Calculated properties

* monoclinic Sr₄Zn₂N₂AsP [Pm, No. 6]: MACE-MPA-0+D3(BJ) (machine-learned potential) volume 21 Å³ per atom
* orthorhombic LaZnAg₃Si₂ [Amm2, No. 38]: SevenNet-l3i5 (machine-learned potential) volume 19 Å³ per atom
* CoCuAl2 [Cmme]: HSE volume 12 Å³ per atom
* monoclinic Cu₂HgTiSe₂Te₂ [C2, No. 5]: r²SCAN volume 26 Å³ per atom
* K3AsP2 [C2/c], +0.8% uniaxial strain along [100]: DFT-LDA volume 30 Å³ per atom
* hexagonal ZnMoN₂ [P6₃mc, No. 186]: DFT-LDA volume 10 Å³ per atom
* orthorhombic La₄Ir₃Zn [Pmm2, No. 25]: GGA-PBEsol volume 24 Å³ per atom
* tetragonal In₄AlP₄As [I4̄m2, No. 119]: GGA-PBEsol volume 25 Å³ per atom
* tetragonal TiNbPd₈ [P4/m, No. 83], at 6 GPa: GGA-PBEsol volume 14 Å³ per atom
* V6WPd [Fmmm]: r²SCAN+rVV10 volume 14 Å³ per atom
* monoclinic MgZn₃Se₄ [Pm, No. 6]: BLYP+U+D4 volume 24 Å³ per atom
* trigonal Ta₂Sn₂S₇Se [P3m1, No. 156], at 2 GPa: r²SCAN+D3(BJ)-ATM+SOC volume 21 Å³ per atom
* tetragonal Ru₂PtNiAl₄ [P4mm, No. 99]: HISS+SOC volume 13 Å³ per atom
* Cs2ZnCl3F2 [Amm2], -0.5% uniaxial strain along [010]: GGA-PBEsol volume 26 Å³ per atom
* orthorhombic TaNbAsO₇F [Amm2, No. 38]: rMS-RPBEl volume 12 Å³ per atom
* rhombohedral In₄Al₃As₄P₃ [R3m, No. 160]: r²SCAN volume 25 Å³ per atom
* rhombohedral TlLaIn₂Cl₆ [R3, No. 146]: MACE-MPA-0 (machine-learned potential) volume 38 Å³ per atom
* Ti [P6/mmm]: PET-OMat-S (machine-learned potential) volume 17 Å³ per atom [lab value: Ti (P63/mmc): volume = 17.66 Å³/atom (diffraction)]
* tetragonal Mg₃CdN₂O [P4/mmm, No. 123]: r²SCAN volume 12 Å³ per atom
* Au4Ga3Bi3 [P3m1], +1% biaxial strain in the (0001) plane: GGA-PBEsol volume 23 Å³ per atom
* tetragonal Hf₂ZrNi₄P₄ [I4̄2m, No. 121]: GGA-PBEsol volume 14 Å³ per atom
* monoclinic Ba₃TaO₆ [C2/m, No. 12]: r²SCAN volume 17 Å³ per atom
* Zn6S2SeTe3 [P3m1]: GGA-PBEsol volume 24 Å³ per atom
* Ga2GeN [P63/mmc], at 6 GPa: PET-OMat-S (machine-learned potential) volume 14 Å³ per atom